Calculated properties

trigonal GaAlAsBi [P3m1] by PBEsol -> mean atomic volume 27.1 A^3/atom
MgYAgAu [I4/mmm] by optB88-vdW -> mean atomic volume 20.8 A^3/atom
tetragonal AgCu2AlO4 [I-42m] by PET-OMat-S (machine-learned potential) -> mean atomic volume 11.6 A^3/atom
rhombohedral NiCu2In4 [R-3m] by PBEsol -> mean atomic volume 18.9 A^3/atom
Na2ThSnS4 [P2/m] by PBEsol -> mean atomic volume 24.0 A^3/atom
tetragonal ZrPd2Au [I4/mmm], external pressure of 10 GPa by r2SCAN+SOC -> mean atomic volume 15.9 A^3/atom
orthorhombic Zn2Hg2SSe2Te [Pmm2] by r2SCAN+D3(BJ)-ATM -> mean atomic volume 26.1 A^3/atom
Mg2AuAg [P4/mmm] by PBEsol -> mean atomic volume 17.4 A^3/atom
orthorhombic Al3BP3As [Pmm2], ε_biax = -1.5% in the (001) plane by PBEsol -> mean atomic volume 18.1 A^3/atom
hexagonal Nb4WC2N3 [P-6m2] by HSE06 -> mean atomic volume 10.7 A^3/atom
tetragonal TaMo2WN2 [P4mm] by PBEsol -> mean atomic volume 11.9 A^3/atom
Al4CO4 [I-4] by PBEsol -> mean atomic volume 11.8 A^3/atom [experimental value: Al4CO4 (Cmc21): volume = 12.46 Å³/atom (diffraction)]
orthorhombic B3P2Sb [Imm2], uniaxial [100] strain of +2.4% by PET-OMat-S (machine-learned potential) -> mean atomic volume 13.9 A^3/atom
monoclinic TaCoRh [C2/m], ε_biax = -0.5% in the (001) plane by PET-OMat-S (machine-learned potential) -> mean atomic volume 14.0 A^3/atom
tetragonal Ti4PtCu [P4/mmm] by PET-OMat-S (machine-learned potential) -> mean atomic volume 15.8 A^3/atom
hexagonal W4SiC2P [P-6m2] by PBEsol -> mean atomic volume 12.6 A^3/atom
Pb2ZrNbO6 [R3m] by AM05 -> mean atomic volume 14.1 A^3/atom
orthorhombic SnTe2 [Pnnm] by PBEsol -> mean atomic volume 33.4 A^3/atom
orthorhombic Hf3Ti3In2 [C222] by r2SCAN -> mean atomic volume 19.9 A^3/atom
WMoRuNi [P-1] by PET-OMat-S (machine-learned potential) -> mean atomic volume 14.0 A^3/atom
orthorhombic La2Au4Zn2GaSn [C222] by HSE03 -> mean atomic volume 22.0 A^3/atom
orthorhombic HfTiSi2O8 [C222], uniaxial [010] strain of -2.25% by r2SCAN+D3(BJ)-ATM -> mean atomic volume 10.5 A^3/atom
Ta3InB [Pm-3m] by HSE06 -> mean atomic volume 16.8 A^3/atom
monoclinic Sb2AsS2 [C2/m], external pressure of 3 GPa by LDA -> mean atomic volume 21.6 A^3/atom [experimental value: Sb2AsS2 (C2/m) at ambient pressure: volume = 24.04 Å³/atom (diffraction)]
LaAuGa2 [R-3m], +1.5% biaxial strain in the (0001) plane by PET-MAD-S 1.6 (machine-learned potential) -> mean atomic volume 22.4 A^3/atom
rhombohedral Pd3Mg [R-3m] by PBEsol -> mean atomic volume 14.9 A^3/atom
MgCdSe2 [P-4m2] by rVV10+SOC -> mean atomic volume 28.3 A^3/atom
orthorhombic Mo2IrRh [Pmm2] by r2SCAN -> mean atomic volume 14.6 A^3/atom
trigonal Y3AsS2 [P-3m1] by r2SCAN+SOC -> mean atomic volume 22.3 A^3/atom
YScIn2N4 [P4mm], -1% biaxial strain in the (001) plane by PBEsol -> mean atomic volume 12.6 A^3/atom
open-framework Si (Si24) [Cmcm], -1% biaxial strain in the (010) plane by EDIP (force field) -> mean atomic volume 22.1 A^3/atom [experimental value: unstrained Si (Fd-3m): volume = 20.02 Å³/atom (298 K, diffraction)]
cubic MgNiCuZn [F-43m], external pressure of 7.5 GPa by r2SCAN -> mean atomic volume 12.2 A^3/atom